| Formula | Space group | System | Method | Remark | Result | measured |
|---|---|---|---|---|---|---|
| BaSrSi | F-43m | - | DFT (LDA) | - | arithmetic mean of the Voigt and Reuss shear moduli 13.04 GPa; VRH Young's modulus 33.78 GPa; C11 53.87 GPa; C12 14.19 GPa; C44 9.79 GPa; Poisson's ratio (Hill) 0.295 | - |
| MgCd3Te3Se | Pm | - | PET-MAD-S 1.6 (machine-learned potential) | - | mean atomic volume 33.2 A^3/atom | - |
| WNiCu2 | P4mm | - | HISS | - | density of electronic states g(E) within roughly 0.2 eV on either side of the Fermi level 0.488 states/eV per atom; Fermi-surface average of vF 5.337 10⁵ m/s | - |
| AlB5P5As | Pm | +2% uniaxial strain along [010] | DFT-PBEsol | - | density of electronic states g(E) within roughly 0.4 eV on either side of the Fermi level 0.064 states/eV per atom; strain energy per atom 3.225 meV/atom; applied uniaxial stress (σ > 0 for tension) 4.232 GPa | - |
| MnCuAl | P4/nmm | - | MACE-MPA-0 (machine-learned potential) | without LO-TO splitting | highest phonon wavenumber at q = 0 (without LO–TO splitting) 286 cm-1 | - |
| Cd2In3AlO8 | R-3m | - | DFT-PBEsol | without LO-TO splitting | highest phonon wavenumber at q = 0 (without LO–TO splitting) 612 cm-1 | - |
| Ba2AgCu | R3m | - | PBEsol+D3(BJ) | doubtful: it includes the strain energy of another functional's geometry | ΔHf 0.02 eV/atom | - |
| HfPt4Se9Te | P3m1 | +2.4% biaxial strain in the (0001) plane, other dimensions held | r2SCAN+D3(BJ) | - | mean distance to the closest neighbouring atom 2.580 Å; shortest Te–neighbor distance in the first coordination shell 2.881 Å; longest Te bond length in the first coordination shell 2.881 Å | - |
| SnPbGe2 | Pmc21 | - | HSE12 | without LO-TO splitting | highest phonon wavenumber at q = 0 (without LO–TO splitting) 236 cm-1 | - |
| Zn2SiGeSb4 | I-4 | - | PET-MAD-S 1.6 (machine-learned potential) | - | arithmetic mean of the Voigt and Reuss shear moduli 28.59 GPa; VRH Young's modulus 72.56 GPa; highest Γ-point phonon frequency of the simulation cell 327.7 cm-1; E_mix (ref. ZnGeSb2 and ZnSiSb2, both I-42d) -0.598 meV/atom; Poisson's ratio (Hill) 0.269; isotropic aggregate VP 4.118 km s⁻¹ | - |
| rhombohedral KNbO3 | R3m | - | MS2 | - | ΔHf -2.70 eV/atom | KNbO3 (orthorhombic perovskite, Amm2): formation enthalpy = -1336 kJ/mol, or -2.769 eV/atom (powder, 298 K, oxide melt solution calorimetry with thermochemical cycle) |
| CaZnRuSi2 | I-4m2 | - | DFT-HSE06 | - | ΔHf -0.46 eV/atom | - |